tetragonal BaPd2Bi2 (P4/mmm, no. 123) was studied in PET-OMat-S (machine-learned potential), where its volume equals 28.0 Å³/atom.
Within DFT (LDA), Hf2N (P42/mnm) is found to have a computed band gap of 0.00 eV.
Within SevenNet-0 (machine-learned potential), trigonal Au2ScGaO4 (P-3m1, no. 164) is found to have a volume of 13.4 Å³/atom.
HfSSe (P3m1) (+4.5% shear strain between [1-100] and [11-20]) was studied in PBE+D3(BJ), where its lowest optical phonon at the zone centre (negative if imaginary) equals 106.9 cm⁻¹.
H4ScNF4 (I4/mcm) was studied in r2SCAN+D3(BJ), where its density equals 2.329 g/cm³, its mean distance to the nearest neighbour equals 1.511 Å, its shortest distance from Sc to its first shell of neighbours equals 1.983 Å and its longest distance from Sc to its first shell of neighbours equals 2.020 Å.
Within DFT (PBE), westerveldite (iron arsenide) is found to have a density of states within about 0.4 eV of the Fermi level of 0.588 states/eV per atom and a largest spin moment on one atom of 1.168 μB. Measurements on it find an ordered moment of 0.5 μB (MnP type, for Fe, double helix magnetic order).
Within DFT (LDA), delta2-molybdenum mononitride (uniaxially strained by +1% along [0001]) is found to have a density of states within about 0.2 eV of the Fermi level of 0.802 states/eV per atom and a mean Fermi velocity of 3.616 10⁵ m/s.
Within DFT (LDA), trigonal GaAl2AsSb2 (P3m1, no. 156) is found to have a volume of 26.1 Å³/atom.
rhombohedral lithium hexafluoroarsenate (R-3, no. 148) was studied in DFT (PBE) (remark: doubtful), where its volume equals 12.8 Å³/atom.
Within PET-OMat-S (machine-learned potential), CaCuV4O12 (P-1) is found to have a volume of 14.1 Å³/atom.
Within DFT (PBE), cubic palladium dioxide (Fm-3m, no. 225) is found to have a density of 7.332 g/cm³, a mean distance to the nearest neighbour of 2.167 Å, a lattice constant a of 5.005 Å and a shortest distance from Pd to another atom of 2.167 Å. In experiments on PdO2 (rutile, P42/mnm), the density is 7.44 g/cm³ (powder, pycnometric).
Al5PAs4 (I-4) was studied in DFT (LDA), where its density equals 3.515 g/cm³, its mean distance to the nearest neighbour equals 2.404 Å, its lattice constant a equals 8.860 Å, its lattice constant c equals 5.604 Å and its mean distance from the Al site to its 4 nearest neighbours equals 2.427 Å.
tetragonal LaBiGa2O6 (P4/mmm, no. 123) (under an applied pressure of 9 GPa) was studied in mBJ (remark: doubtful), where its mean electron mass equals 0.75 m_e.
Within PBE+D3(BJ), MgZn3O4 (Amm2) (-2.4% biaxial strain in the (010) plane) is found to have a computed band gap of 1.30 eV. Experimentally, Mg0.25Zn0.75O (alloy, wurtzite, P63mc) has a band gap of 3.8 eV (film, 300 K, optical absorption).
Within DFT (PBEsol), hexagonal LuGaO3 (P63/mmc, no. 194) ((0001)-plane biaxial strain: -0.5%) is found to have a computed band gap of 2.64 eV.
AuAlSSe (Pmn21) was studied in MACE-MPA-0 (machine-learned potential), where its energy of formation equals -0.40 eV/atom.
MgCd3Zn4O8 (Pm) was studied in DFT (PBE), where its mean electron mass equals 0.12 m_e.
Within DFT (PBE), trigonal AlBN2 (P3m1, no. 156) (uniaxially strained by +1.2% along [0001]) (remark: without LO-TO splitting) is found to have a top optical phonon of 988 cm-1.
orthorhombic TaNbP2 (Imm2, no. 44) (uniaxially strained by +4.5% along [010]) was studied in hybrid DFT (HSE06), where its computed band gap equals 0.00 eV.
tetragonal RuCo2MnNi4 (P-4m2, no. 115) was studied in DFT (PBEsol), where its density equals 9.631 g/cm³, its mean distance to the nearest neighbour equals 2.477 Å, its lattice constant a equals 3.543 Å, its lattice constant c equals 6.988 Å and its mean distance from the Ru site to its 12 nearest neighbours equals 2.494 Å.
orthorhombic TiRu3O8 (Immm, no. 71) ((001) plane strained biaxially by +1.6%, remaining dimensions unchanged) was studied in DFT (PBE), where its density of states within about 0.4 eV of the Fermi level equals 0.676 states/eV per atom, its energy relative to the unstrained cell equals 9.206 meV/atom and its mean in-plane stress, positive in tension equals 8.644 GPa.
Within PBE0, NiAs-type manganese(II) selenide (P63/mmc, no. 194) ((0001)-plane biaxial strain: -2%) (remark: doubtful: the step to a band edge, which was taken from another method's bands, may not hold here) is found to have a computed smallest direct gap of 3.168 eV. Experiment gives MnSe (F-43m) a band gap of 3.4 eV (film).
cubic HfVSi (F-43m, no. 216) was studied in DFT (PBE), where its lowest optical phonon at the zone centre (negative if imaginary) equals 176.2 cm⁻¹.
orthorhombic HfZrTi2O8 (C222, no. 21) (uniaxial ε_[001] = +1.6%, ε_⊥ = 0) was studied in MACE-MPA-0 (machine-learned potential), where its energy relative to the unstrained cell equals 2.605 meV/atom and its uniaxial stress, positive in tension equals 3.876 GPa.